Calculated properties

Sr2ZrHfO6 (space group I4/m, tetragonal) was studied in HSE06@PBE, where its calculated band gap equals 5.63 eV.
A sheet of GeSnSe4 was studied in PBEsol, where its EA equals 5.52 eV.
NaCoP2O7 (space group C2, monoclinic) was studied in r2SCAN, where its calculated k-mesh bandgap (can be wider than the actual bandgap, values under 0.1 eV given as 0) equals 0.90 eV.
Within PBEsol, TiCrCo2Sb2 (space group R3m, rhombohedral) (uniaxial strain ∥ [11-20]: +1.5%) is found to have a near-Fermi-level density of states (DOS, window half-width ≈ 0.2 eV) of 0.562 states/eV per atom, a spin polarisation near the Fermi level of 99.92 %, a maximum local spin moment of 2.448 μB, a strain energy per atom of 1.921 meV per atom and a uniaxial stress σ (positive in tension) of 2.591 GPa.
Within PBEsol, calcite-type zinc carbonate is found to have a mass density of 4.454 g/cm3, a mean nearest-neighbour (NN) spacing of 1.456 Å, a unit-cell edge length a of 4.665 Å, a lattice parameter c of 14.88 Å and a mean distance between the zinc site and the 6 closest atoms of 2.105 Å. In the lab, it shows a density of 4.398 g/cm³ (trigonal, 298 K) and a = 4.653 Å (smithsonite).
Within MACE-MPA-0 (machine-learned potential), MnFe3N (space group P4/mmm, tetragonal) (under +6.75% shear between [001] and [110]) is found to have a strain energy per atom of 14.73 meV per atom and a shear stress component of 6.464 GPa.
MnS (space group P63/mmc) (at 9 GPa) was studied in PBE (remark: doubtful), where its ⟨v_F⟩ equals 2.640 10⁵ m/s.
BaAl2SnO6 (space group R32, rhombohedral) (at 7.5 GPa) was studied in PBEsol, where its unit-cell edge length a equals 5.287 Å, its lattice parameter c equals 13.14 Å, its mass density equals 6.361 g/cm3 and its mean nearest-neighbour (NN) spacing equals 1.977 Å.
Within PBE, NbWRu2O8 (space group P2/m, monoclinic) (+1.6% equibiaxial strain in (100)) is found to have a V/N of 11.4 A^3/atom.
Within r2SCAN, CaCu3V4O12 (space group C2/m, monoclinic) is found to have a magnetic moment of 0.03 μB/atom.
Within r2SCAN, Cu2PH (space group P-6m2, hexagonal) (at 6 GPa) is found to have a V/N of 13.0 A^3/atom.
ReCrO4 (space group Immm, orthorhombic) was studied in PBEsol (remark: doubtful: it includes the strain energy of another functional's geometry), where its formation energy equals -1.87 eV atom⁻¹.
Within MACE-MPA-0 (machine-learned potential), Pt3NiGeSi3 (space group Pm, monoclinic) is found to have a polycrystalline shear modulus in the Voigt-Reuss-Hill approximation of 66.11 GPa, a Young's modulus (Voigt–Reuss–Hill average) of 175.7 GPa, a ν_H of 0.329, a polycrystalline longitudinal elastic wave velocity v_l of 4.809 km s⁻¹, an isotropic aggregate V_S of 2.429 km s⁻¹ and a Debye temperature from elastic constants of 330.0 K.
Al5InSb4As2 (space group Cm, monoclinic) was studied in PBEsol, where its V/N equals 27.8 A^3/atom.
Ba2MnGaO5 (space group Ima2, orthorhombic) was studied in PBE+U, where its magnetic moment equals 0.45 μB/atom.
Within optB86b-vdW, ReNi2Si (space group Fm-3m, cubic) is found to have a formation energy of 0.11 eV atom⁻¹.
Within HSEsol, Pb2ZrTiO6 (PZT 50/50) (space group Pmm2, orthorhombic) (at 15 GPa) (remark: doubtful: the result may have an error that comes from the set-up or the analysis) is found to have a calculated band gap of 3.38 eV.
Within MS2, Ge7Si (space group Cmm2) (+1% biaxial strain in the (001) plane) is found to have a strain energy per atom of 2.411 meV per atom and an average in-plane stress (tensile positive) of 1.723 GPa.
spinel HgAl2S4 was studied in SevenNet-0+D3(BJ) (machine-learned potential), where its V/N equals 19.4 A^3/atom. In experiments on HgAl2S4 (I-4), the volume is 22.07 Å³/atom (diffraction).
Within MEAM (force field), MnFe2 (space group Cmme, orthorhombic) is found to have a bulk modulus B of 161 GPa.
Within PBE, Ba3GaPO7 (space group P63mc) is found to have a calculated min. direct gap of 3.331 eV.
Pd3Nb2S8 (space group Pbam, orthorhombic) was studied in r2SCAN, where its hole eff. mass (directional harmonic avg.) equals 0.777 mₑ.
Ga3Al3N5As (space group Cm, monoclinic) was studied in PBE+D4, where its near-Fermi-level density of states (DOS, window half-width ≈ 0.4 eV) equals 0.048 states/eV per atom.
Within B3LYP, quartz-type germanium dioxide is found to have a calculated band gap of 5.60 eV. In the lab, it shows a band gap of 6.6 eV (hexagonal, quartz type).
Sc2Ge2Te5 (space group P-3m1, trigonal) (uniaxial strain ∥ [1-100]: -3%) was studied in rev-vdW-DF2, where its V/N equals 28.1 A^3/atom.
Within LDA, Co3NiSi8 (space group R-3m) (-3% biaxial strain in the (0001) plane) is found to have a near-Fermi-level density of states (DOS, window half-width ≈ 0.4 eV) of 0.251 states/eV per atom, a strain energy per atom of 26.43 meV per atom and an average in-plane stress (tensile positive) of -11.69 GPa.
Within r2SCAN+D3(BJ), InBAsBi (space group R3m, rhombohedral) is found to have a near-Fermi-level density of states (DOS, window half-width ≈ 0.2 eV) of 0.035 states/eV per atom.
Within MACE-MPA-0 (machine-learned potential), GaAlO3 (space group R3m, rhombohedral) (-1% equibiaxial strain in (0001)) is found to have a strain energy per atom of 3.017 meV per atom and an average in-plane stress (tensile positive) of -4.953 GPa.
Within PET-MAD-S 1.6 (machine-learned potential), Al5InGa2N2As6 (space group Pm, monoclinic) is found to have a bulk modulus B of 81 GPa.
SnZrGe2Si2N8 (space group Pm, monoclinic) (+3% equibiaxial strain in (010)) was studied in PET-OMAD-S (machine-learned potential), where its V/N equals 13.7 A^3/atom.
Within GLLB-SC, SnSSe (space group Cm, monoclinic) (+1.6% (001) biaxial strain, out-of-plane dimension fixed) is found to have a calculated band gap of 1.49 eV. Measurements on SnSSe (alloy, P-3m1) find a band gap of 1.59 eV (nanostructure, diffuse reflectance).
BaCaHf2O6 (space group Pm, monoclinic) was studied in SevenNet-l3i5 (machine-learned potential), where its formation energy equals -3.33 eV atom⁻¹.